formula & space group & case & functional & remark & result & observed \\
\hline
rhombohedral Fe5 Mn2 & R-3m, no. 166 & +1.5% uniaxial strain parallel to [0001] & MACE-MPA-0 (machine-learned potential) & - & volume 11.1 Å3/atom & - \\
rhombohedral ordered Ga0.125Al0.875P & R3m, no. 160 & -1% isotropic strain within the (11-20) plane & PET-MAD-S 1.6+D3(BJ) (machine-learned potential) & - & strain energy 2.187 meV atom⁻¹; half-trace of the in-plane stress tensor (compression negative) -1.777 GPa & - \\
cubic BaZrO3 & - & Pm-3m starting model & BLYP & doubtful: it includes the strain energy of another functional's geometry & relative energy vs. the P63/mmc polymorph -50.19 meV atom⁻¹ & - \\
karrooite (MgTi2O5) & Cmcm, no. 63 & - & rigid-ion Morse (force field) & - & volume 11.7 Å3/atom & volume = 11.37 Å³/atom (diffraction) \\
Cu2AlGaO4 & P-3m1 & -1.6% biaxial strain in the (10-10) plane & DFT-PBE & - & cell parameter along the c axis 11.32 Å; density 5.628 g/cm^3; average nearest-neighbor distance 1.875 Å; d_min(Ga–first shell) 1.977 Å; longest Ga bond length in the first coordination shell 2.001 Å; strain perpendicular to the (10-10) plane 1.114 % & - \\
tetragonal Ni1 Ru1 Sn8 & I-4c2, no. 120 & - & SevenNet-0 (machine-learned potential) & - & lowest ω_opt(Γ) (< 0 if imaginary) 21.03 cm-1 & - \\
NaTl-type LiAl & - & at p = 2.5 GPa & DFT (LDA) & - & volume 14.7 Å3/atom & - \\
cubic Ag2 Ga1 Tb1 & Fm-3m, no. 225 & - & DFT-PBEsol & - & E_form -0.31 eV per atom & - \\
rhombohedral Cl1 In2 P1 Pd3 & R3m, no. 160 & at p = 7.5 GPa & DFT-PBEsol & - & dilatation ΔV/V -7.105 % & - \\
trigonal Mg1 Se3 Zn2 & P3m1, no. 156 & - & DFT-PBEsol & - & theoretical smallest direct gap 1.444 eV & - \\
α-MgSO4 & - & - & DFT-PBE & - & lattice parameter a 5.216 Å; lattice constant b 8.005 Å; cell parameter along the c axis 6.599 Å; density 2.901 g/cm^3; average nearest-neighbor distance 1.574 Å; d_min(O–first shell) 1.465 Å & a = 5.175, b = 7.876, c = 6.495 Å (300 K, neutron powder diffraction, on the paper's own axes), density = 2.96 g/cm³ (orthorhombic) \\
wurtzite CdS & - & - & DFT-r2SCAN & - & bulk modulus B0 60 GPa & bulk modulus = 62 GPa (wurtzite, 298 K) \\
trigonal Hg2 Mg1 Se1 Te2 & P3m1, no. 156 & - & DFT-r2SCAN & - & lowest ω_opt(Γ) (< 0 if imaginary) 17.52 cm-1 & - \\
trigonal Mo1 N4 W2 Zr1 & P3m1, no. 156 & +1% uniaxial strain parallel to [11-20] & DFT-PBEsol & - & volume 10.4 Å3/atom & - \\
rhombohedral ordered Sc0.5In0.5N & R-3m, no. 166 & +1.5% isotropic strain within the (0001) plane & DFT-PBEsol & without LO-TO splitting & maximum zone-center phonon frequency (no LO-TO splitting) 562 cm-1 & - \\
ScInAlN3 & Cm & -2.4% biaxial strain in the (001) plane & DFT-PBEsol & - & lattice parameter a 15.77 Å; lattice constant b 3.037 Å; cell parameter along the c axis 5.571 Å; density 5.984 g/cm^3; average nearest-neighbor distance 2.086 Å; d_min(N–first shell) 1.990 Å & - \\